{"compound": "CuGaPCl", "space_group": "No. 160", "method": "GGA-PBE", "lattice parameter a [Å]": 3.875, "c lattice constant [Å]": 19.38, "density ρ [g/cm³]": 3.947, "mean nearest-neighbor separation [Å]": 2.304, "shortest P–neighbor distance in the first coordination shell [Å]": 2.201, "distance from phosphorus to the furthest atom in its first coordination sphere [Å]": 2.329}
{"compound": "Ba2ZrTiO6", "space_group": "No. 25", "system": "at a pressure of 6 GPa", "method": "GGA-PBEsol", "lattice parameter a [Å]": 4.058, "b [Å]": 8.029, "c lattice constant [Å]": 4.095, "density ρ [g/cm³]": 6.343, "mean nearest-neighbor separation [Å]": 2.124, "shortest Ba–neighbor distance in the first coordination shell [Å]": 2.789}
{"compound": "Mo2SeS3", "space_group": "P3m1", "method": "rev-vdW-DF2", "lattice parameter a [Å]": 3.200, "c lattice constant [Å]": 12.49, "density ρ [g/cm³]": 5.502, "mean nearest-neighbor separation [Å]": 2.432, "shortest Mo–neighbor distance in the first coordination shell [Å]": 2.408, "distance from molybdenum to the furthest atom in its first coordination sphere [Å]": 2.528}
{"compound": "MoV3O8", "space_group": "No. 8", "system": "at a pressure of 9 GPa", "method": "r²SCAN", "lattice parameter a [Å]": 12.19, "b [Å]": 3.663, "c lattice constant [Å]": 6.282, "density ρ [g/cm³]": 4.769, "mean nearest-neighbor separation [Å]": 1.793, "shortest Mo–neighbor distance in the first coordination shell [Å]": 1.902}
{"compound": "Ga5AlN5P", "space_group": "No. 156", "method": "GGA-PBE", "lattice parameter a [Å]": 3.299, "c lattice constant [Å]": 16.42, "density ρ [g/cm³]": 5.113, "mean nearest-neighbor separation [Å]": 2.002, "shortest N–neighbor distance in the first coordination shell [Å]": 1.964, "distance from nitrogen to the furthest atom in its first coordination sphere [Å]": 2.003}
{"compound": "ordered NiAs0.5Sb0.5", "space_group": "No. 187", "system": "at a pressure of 8 GPa", "method": "GGA-PBE", "lattice parameter a [Å]": 3.743, "c lattice constant [Å]": 5.016, "density ρ [g/cm³]": 8.572, "mean nearest-neighbor separation [Å]": 2.448, "shortest As–neighbor distance in the first coordination shell [Å]": 2.471, "distance from arsenic to the furthest atom in its first coordination sphere [Å]": 2.471}
{"compound": "orthorhombic CrVO4", "method": "r²SCAN", "remark": "not the ground state", "lattice parameter a [Å]": 5.560, "b [Å]": 8.245, "c lattice constant [Å]": 6.038, "density ρ [g/cm³]": 4.006, "mean nearest-neighbor separation [Å]": 1.754, "observed": "a = 5.568, b = 8.208, c = 5.977 Å (orthorhombic CrVO4-type (phase III), 300 K, powder XRD, on the paper's own axes)"}
{"compound": "GaScAl2O6", "space_group": "No. 146", "system": "(0001) biaxial strain, ε = +1%", "method": "GGA-PBEsol", "lattice parameter a [Å]": 5.028, "c lattice constant [Å]": 13.15, "density ρ [g/cm³]": 4.577, "mean nearest-neighbor separation [Å]": 1.910, "shortest Al–neighbor distance in the first coordination shell [Å]": 1.876, "distance from aluminum to the furthest atom in its first coordination sphere [Å]": 1.993}